| formula | symmetry | system | method | remark | result | lab value |
|---|---|---|---|---|---|---|
| wurtzite SiGe | P6₃mc | -2.4% biaxial strain in the (0001) plane, other dimensions held | PBEsol | without LO-TO splitting | ω_max(Γ) 426 cm⁻¹ | Si0.5Ge0.5 (diamond-type random alloy, Fd-3m): highest zone-centre phonon = 490 cm⁻¹ (film, 300 K, Raman scattering) |
| Pt-Au compound PtAu | P-6m2 | - | RPBE | - | ΔEf 0.05 eV atom⁻¹ | - |
| BaCaSn2O6 | Amm2 | - | HSE03 | - | calculated direct band gap 3.385 eV | - |
| Cd2Ge | Fm-3m | - | r²SCAN | - | B0 56 GPa | - |
| BiSb₃Se₂Te₄ | Cm | -1.6% biaxial strain in the (001) plane | PBEsol | - | mean atomic volume 30.0 Å³/atom | - |
| ZnAs (zinc monoarsenide) | Pbca | - | HSE06 | doubtful: the k-points may have missed a band edge, or a crossing of bands | calculated E_gap 1.03 eV | band gap = 0.9 eV (diffuse reflectance) |
| Sr₂Hg₂CTe | P-6 | at 1 GPa | PBE+D4 | - | density of states within about 0.4 eV of the Fermi energy 0.291 states/eV per atom | - |
| CuSbS₂ (copper antimony disulphide) | Pnma | +1% uniaxial strain along [001] | PBE+D3(BJ) | - | calculated E_gap 0.69 eV | CuSbS2 (Pnma): optical gap = 1.5 eV (surface oxidised to antimony oxide, optical measurements) |